r²SCAN+U run on Li2Ni3TiO8 in P2_12_12_1, orthorhombic finished: volume = 9.6 Å³ per atom
DFT (r2SCAN) run on Gd2Si2O7 in P21/c finished: volume = 11.9 Å³ per atom [experiment: Gd2Si2O7 (P-1): volume 12.29 Å³/atom (diffraction)]